DFT results

## CdSn₄Se₅ (space group I4/m), -0.75% biaxial strain in the (001) plane
DFT-HSE06 results
calculated smallest direct gap: 0.364 eV

## Mg2PbCl6 (space group P-31m), +3% biaxial strain in the (0001) plane, other dimensions held
RS-DDH results
calculated smallest direct gap: 6.191 eV

## LaHfNbO₆ (space group P312)
mTASK results
remark: doubtful: the run may have ended in a false, metastable or unconverged electronic or spin state
calculated smallest direct gap: 5.032 eV

## SiO₂ (space group P1), -1% uniaxial strain along [100]
DFT-HSE06 results
calculated smallest direct gap: 7.579 eV
energy relative to the unstrained cell: 0.781 meV/atom
uniaxial stress, positive in tension: -1.150 GPa
measured: unstrained SiO2 (P42/mnm): optical gap 8.75 eV (single crystal, 290 K, optical absorption threshold)

## K₂TaNbO₆ (space group Cm), +2% uniaxial strain along [001]
DFT-HSE06 results
calculated smallest direct gap: 4.101 eV

## PNO₂F₆ (space group C2/m), -1% biaxial strain in the (001) plane
HSE06+D3 results
calculated smallest direct gap: 5.768 eV
energy relative to the unstrained cell: 1.085 meV/atom
mean in-plane stress, positive in tension: -0.382 GPa

## BaPbTi₂O₆ (space group Amm2)
DFT-PBEsol results
calculated smallest direct gap: 1.718 eV

## Mg3Pb5S8 (space group R3m)
DFT-r2SCAN results
calculated smallest direct gap: 1.464 eV

## Ga₂B₃N₅ (space group Cm), +1.5% biaxial strain in the (010) plane, other dimensions held
rMS-RPBEl results
calculated smallest direct gap: 3.649 eV

## Al₆Si₅ (space group R-3c), at 20 GPa
DFT (LDA) results
calculated smallest direct gap: 0.907 eV

## K₂HfBr₅I (space group I4mm)
rev-vdW-DF2 results
calculated smallest direct gap: 2.568 eV

## Mg₃MoN₄ (space group Pmn2₁), +1.5% biaxial strain in the (010) plane
DFT-HSE06 results
calculated smallest direct gap: 4.425 eV
energy relative to the unstrained cell: 3.485 meV/atom
mean in-plane stress, positive in tension: 3.039 GPa

## In3Al4P4As3 (space group R3m), at 4.5 GPa
AK13 results
calculated smallest direct gap: 1.971 eV

## Sr4Ti3O10 (space group I4/mmm), at 9 GPa
DFT-HSE06 results
calculated smallest direct gap: 3.738 eV

## AgZnGaS3 (space group Cm), -1% biaxial strain in the (001) plane
DFT-HSE06 results
calculated smallest direct gap: 2.010 eV

## CsSn₂Br₅ (space group I4/mcm), -1.5% uniaxial strain along [110]
DFT-HSE06 results
calculated smallest direct gap: 3.353 eV
measured: unstrained CsSn2Br5 (I4/mcm): band gap 3.3 eV (powder, diffuse reflectance)

## Li₂SiSeO₆ (space group R3), on the lattice of Li2SiTeO6
DFT-HSE06 results
calculated smallest direct gap: 4.905 eV
hole mass (harmonic mean over directions): 3.095 m_e
shear modulus (Hill average): 46.03 GPa
Young's modulus (Hill average): 112.0 GPa
elastic constant C11: 295.3 GPa
elastic constant C12: 75.98 GPa

## C₄H₁₁NO₂ (space group P2₁/c), at 3 GPa
DD-r2SCANH results
calculated smallest direct gap: 9.274 eV

## C₃Si (space group Pmma), +4.5% biaxial strain in the (001) plane
DFT-HSE06 results
calculated smallest direct gap: 1.655 eV
energy relative to the unstrained cell: 60.12 meV/atom
mean in-plane stress, positive in tension: 25.31 GPa

## PdPtGe₂S₆ (space group Cm)
rev-vdW-DF2 results
calculated smallest direct gap: 1.090 eV

## C₁₅H₁₀O₂ (space group P-1), at 1 GPa
r2SCAN+D3(BJ) results
calculated smallest direct gap: 1.795 eV

## MgPbZn₂Se₄ (space group I-42m)
DFT-PBEsol results
calculated smallest direct gap: 1.779 eV

## InCuTiCl6 (space group P312), +1.5% biaxial strain in the (0001) plane, other dimensions held
DFT-HSE06 results
calculated smallest direct gap: 1.637 eV

## Cd₂GeSiN₄ (space group I-42m)
DFT-HSE06 results
calculated smallest direct gap: 1.890 eV

## Zn4SSe2Te (space group Pmm2), at 4 GPa
DFT-HSE06 results
calculated smallest direct gap: 1.977 eV

## In₃AlP₃As (space group P3m1)
M05-2X results
calculated smallest direct gap: 3.431 eV

## COSe (space group R3m)
r2SCAN+D3(BJ) results
calculated smallest direct gap: 4.497 eV

## C₄H₉N₅ (space group C2/c), -1.5% biaxial strain in the (001) plane, other dimensions held
HSE06+D3 results
calculated smallest direct gap: 6.958 eV
energy relative to the unstrained cell: 1.019 meV/atom
mean in-plane stress, positive in tension: -0.740 GPa

## AgBi₃S₅ (space group C2/m), -1.5% biaxial strain in the (100) plane
DFT-r2SCAN results
calculated smallest direct gap: 0.804 eV
measured: unstrained AgBi3S5 (C2/m): band gap 0.6 eV (polycrystal, 295 K, diffuse reflectance absorption edge)

## CaTiSeO₆ (space group P312)
DFT-HSE06 results
calculated smallest direct gap: 4.100 eV

## RbCdInI₄Br₂ (space group C2), +1.5% biaxial strain in the (001) plane, other dimensions held
DD-RSH-CAM results
calculated smallest direct gap: 4.135 eV

## wurtzite CdS (space group P63mc), +4.5% shear strain between [0001] and [11-20]
DFT-HSE06 results
calculated smallest direct gap: 2.130 eV
energy relative to the unstrained cell: 2.650 meV/atom
shear stress: 0.728 GPa
measured: unstrained CdS (P63mc): band gap 2.42 eV